Simulation summary

r²SCAN+U+rVV10 predicts that CrICl2 in C2/m has a B$_{0}$ of 22 GPa.
GGA-PBEsol predicts that calcite-type GaBO3 in R-3c has a B$_{0}$ of 203 GPa.
r²SCAN gives Ba3In3Al2 in Cmcm a B$_{0}$ of 32 GPa.
r²SCAN predicts that monoclinic K$_{3}$SbO$_{4}$ in P2/c, monoclinic has a B$_{0}$ of 56 GPa.
GGA-PBEsol gives niobium germanium carbide MAX phase in P6$_{3}$/mmc, hexagonal a B$_{0}$ of 208 GPa.
r²SCAN gives trigonal Zr$_{6}$N in P-31m, trigonal a B$_{0}$ of 111 GPa.
r²SCAN predicts that orthorhombic Ca$_{4}$RhZn$_{3}$ in Pmm2, orthorhombic has a B$_{0}$ of 38 GPa.
r²SCAN+rVV10 predicts that In7CrAs8S32 in C2 has a B$_{0}$ of 23 GPa.
r²SCAN predicts that delta′-SrSiO3 in P21/c has a B$_{0}$ of 86 GPa. When SrSiO3 (Pm-3m) is measured, the bulk modulus is 211 GPa (diamond-anvil cell P-V data).
r²SCAN+rVV10 gives trigonal CaZn$_{2}$F$_{6}$ in P-31m, trigonal a B$_{0}$ of 87 GPa.
GGA-PBEsol predicts that Ti2AsTe2 in R-3m has a B$_{0}$ of 49 GPa.
r²SCAN gives otavite (cadmium(II) carbonate) a B$_{0}$ of 106 GPa. Experiment gives it a bulk modulus of 98 GPa (powder, 295 K, X-ray P-V data to 7.3 GPa).